GdCuO3 [R-3c, #167] by DFT (r2SCAN) -> rms displacement at 298 K (Gd, c) 0.091 Å, rms displacement at 298 K (Gd, perpendicular to c) 0.076 Å, rms displacement at 298 K (Cu, c) 0.056 Å, rms displacement at 298 K (Cu, perpendicular to c) 0.057 Å, rms displacement at 298 K (O, c) 0.114 Å, rms displacement at 298 K (O, perpendicular to c) 0.091 Å
bismuth silicon oxide [I23, #197], electrons by HSE06 + spin-orbit coupling -> Seebeck coefficient at 600 K (doping 1e+18 per cm³) -628 μV/K, Seebeck coefficient at 600 K (doping 1e+19 per cm³) -430 μV/K, Seebeck coefficient at 600 K (doping 1e+20 per cm³) -237 μV/K, Seebeck coefficient at 600 K (doping 1e+21 per cm³) -77 μV/K
Fe2Pt2O7 [Fd-3m, #227], 600 K by r²SCAN+U -> median free path (heat carriers) 31 nm, median speed (heat carriers) 3.7 km/s, median lifetime (heat carriers) 7.8 ps
tin diselenide [I-42d, #122] by r²SCAN+rVV10 -> energy above hull 67 meV/atom, cohesive energy 3.33 eV/atom, density 5.03 g/cm³, formation energy with spin-orbit coupling -0.374 eV/atom [lab value: SnSe2 (P-3m1): cohesive energy = 3.03 eV per atom (heats of formation), formation enthalpy = -124.7 kJ/mol (298 K); SnSe2 (trigonal, P-3m1): density = 6.01 g/cm³]
Y2CSe [R3m, #160] by DFT (r2SCAN) -> rms displacement at 298 K (Y, c) 0.067 Å, rms displacement at 298 K (Y, perpendicular to c) 0.070 Å, rms displacement at 298 K (C, c) 0.080 Å, rms displacement at 298 K (C, perpendicular to c) 0.083 Å, rms displacement at 298 K (Se, c) 0.072 Å, rms displacement at 298 K (Se, perpendicular to c) 0.078 Å
SrAl2SiO3N2 [P2_12_12_1, #19] by DFT (r2SCAN) -> mean on site force constant (Sr) 88 N/m, mean on site force constant (Al) 444 N/m, mean on site force constant (Si) 613 N/m, mean on site force constant (O) 281 N/m, mean on site force constant (N) 400 N/m
Ga4AlSb5 [R3m, #160], 600 K by r²SCAN+rVV10 -> lattice thermal conductivity (a) 14 W/(m K), lattice thermal conductivity (b) 14 W/(m K), lattice thermal conductivity (c) 11 W/(m K)
Eu3(BO3)2 [C2/c, #15] by DFT (r2SCAN) -> mean phonon frequency (Eu) 109 cm-1, mean phonon frequency (B) 876 cm-1, mean phonon frequency (O) 447 cm-1
Cu2CdSiTe2Se2 [Fmm2, #42] by r²SCAN+rVV10 and r²SCAN -> mean electronic permittivity 9.74
CoPtO2 [R-3m] by DFT (r2SCAN) -> volume 10.2 Å³/atom
BiScO4 [Cmmm, #65], 600 K by DFT (r2SCAN) -> lattice thermal conductivity within one 100 nm grain (a) 5.9 W/(m K), lattice thermal conductivity within one 100 nm grain (b) 5.0 W/(m K), lattice thermal conductivity within one 100 nm grain (c) 11 W/(m K)
Ba3Mn2IrO9 [R-3m] by r²SCAN+U (remark: without LO-TO splitting) -> highest zone-center phonon 657 cm-1
Mg3ZnO4 [Cm] by DFT (r2SCAN) -> mean phonon frequency (Mg) 361 cm-1, mean phonon frequency (Zn) 185 cm-1, mean phonon frequency (O) 451 cm-1
indium antimonide-IV [Cmcm, #63] by r²SCAN+rVV10 (remark: without LO-TO splitting) -> highest zone-center phonon 153 cm-1 [lab value: InSb (F-43m): highest zone-centre phonon = 179.5 cm⁻¹ (300 K, THz-TDS and far-FTIR reflectivity)]
fluorite-type radium fluoride by DFT (r2SCAN) -> energy above hull 0.0 meV/atom, cohesive energy 5.15 eV/atom, density 6.72 g/cm³, formation energy with spin-orbit coupling -4.069 eV/atom [lab value: density = 6.75 g/cm³ (C1)]
Cu2HgSiSeS3 [Cm, #8], holes by HSE06 + spin-orbit coupling -> highest power factor over relaxation time (300 K) 24 ×10¹⁰ W/(m K² s), highest power factor over relaxation time (600 K) 60 ×10¹⁰ W/(m K² s), highest power factor over relaxation time (900 K) 84 ×10¹⁰ W/(m K² s)
LaCrSbO6 [Cc, #9] by r²SCAN+U and HSE06 -> strongest infrared line 409 cm-1, strongest infrared line's intensity 1170 km/mol, total infrared intensity 8443 km/mol, highest polar longitudinal frequency 743 cm-1
Sr2GeS8O28 [P2_1/c, #14] by DFT (r2SCAN) -> electron Frohlich coupling 8.39, mean longitudinal polar phonon 49 meV
Y2ZnS4 [Pnma, #62] by DFT (r2SCAN) -> mean on site force constant (Y) 129 N/m, mean on site force constant (Zn) 105 N/m, mean on site force constant (S) 115 N/m
Ba2Ca2Bi2Se [I4/mmm, #139], electrons by HSE06 + spin-orbit coupling -> Seebeck coefficient at 300 K (doping 1e+18 per cm³) -333 μV/K, Seebeck coefficient at 300 K (doping 1e+19 per cm³) -154 μV/K, Seebeck coefficient at 300 K (doping 1e+20 per cm³) -54 μV/K
barium hexaselenohypodiphosphate [P2_1/c, #14], electrons by PBEsol on HSE06 bands (remark: The mobility isn't shown to be converged with the carriers' mesh of wavevectors; The power factor isn't converged with the carriers' mesh of wavevectors) -> conductivity mass at 300 K 1.2 m_e, density of states mass of all valleys at 300 K 2.5 m_e, effective density of states at 300 K 10 ×10¹⁹ per cm³, modelled Seebeck coefficient at 1e18 per cm3 at 300 K -530 μV/K, electronic permittivity 5.60, static permittivity 10.1
Sm2MgGe2 [P4/mbm] by DFT (r2SCAN) -> rms displacement along one axis at 298 K (Sm) 0.076 Å, rms displacement along one axis at 298 K (Mg) 0.102 Å, rms displacement along one axis at 298 K (Ge) 0.080 Å
cesium hexafluorogermanate [Fm-3m, #225] by DFT (r2SCAN) -> rms displacement along one axis at 0 K (Cs) 0.049 Å, rms displacement along one axis at 0 K (Ge) 0.045 Å, rms displacement along one axis at 0 K (F) 0.073 Å
Rb2CaCd2O4 [C2/m] by DFT (r2SCAN) -> rms displacement at 298 K (Rb, a) 0.110 Å, rms displacement at 298 K (Rb, b) 0.118 Å, rms displacement at 298 K (Rb, c) 0.120 Å, rms displacement at 298 K (Ca, a) 0.098 Å, rms displacement at 298 K (Ca, b) 0.086 Å, rms displacement at 298 K (Ca, c) 0.093 Å
Ga2Te2Se [Cc], at 300 K by r²SCAN+rVV10 -> cubic forces at classical thermal displacements percent of harmonic 18, four phonon percent of heat carrying phonons scattering 17, tunnelling percent of conductivity 3
dissakisite CaLaMgAl2Si3O12(OH) by DFT (r2SCAN) -> rms displacement at 298 K (Ca, a) 0.092 Å, rms displacement at 298 K (Ca, b) 0.089 Å, rms displacement at 298 K (Ca, c) 0.070 Å, rms displacement at 298 K (La, a) 0.070 Å, rms displacement at 298 K (La, b) 0.085 Å, rms displacement at 298 K (La, c) 0.067 Å
SrHgO2 [R-3m, #166] by DFT (r2SCAN) -> highest phonon frequency 722 cm-1, highest longitudinal phonon frequency at gamma 721 cm-1, mean phonon frequency 248 cm-1, Debye temperature of the mean phonon frequency 475 K, widest phonon gap 249 cm-1, zero point energy 46.1 meV/atom
BiFeSbO6 [P-3, #147] by r²SCAN+U (remark: may be too low, without LO-TO splitting) -> highest phonon frequency 685 cm-1
KPr(SO4)2 [P-1, #2], 600 K by DFT (r2SCAN) -> lattice thermal conductivity within one 100 nm grain (a) 0.87 W/(m K), lattice thermal conductivity within one 100 nm grain (b) 0.86 W/(m K), lattice thermal conductivity within one 100 nm grain (c) 0.75 W/(m K)
MgZn3S4 [Pm, #6] by DFT (r2SCAN) (remark: signs depend on the cell's orientation) -> piezoelectric strain coefficient (d31) 0.1 pC/N, piezoelectric strain coefficient (d32) 1.1 pC/N, piezoelectric strain coefficient (d33) -1.2 pC/N, piezoelectric strain coefficient (d35) 5.7 pC/N
Na3BiO3 [I-43m], holes by HSE06 + spin-orbit coupling (remark: The holes are so heavy that they may hop rather than move in bands, which the calculation assumes) -> Seebeck coefficient at 900 K (doping 1e+18 per cm³) 840 μV/K, Seebeck coefficient at 900 K (doping 1e+19 per cm³) 642 μV/K, Seebeck coefficient at 900 K (doping 1e+20 per cm³) 443 μV/K, Seebeck coefficient at 900 K (doping 1e+21 per cm³) 240 μV/K
CoAuO2 [R-3m, #166] by r²SCAN+U -> energy above hull 0.0 meV/atom, density 10.88 g/cm³, formation energy with spin-orbit coupling -0.866 eV/atom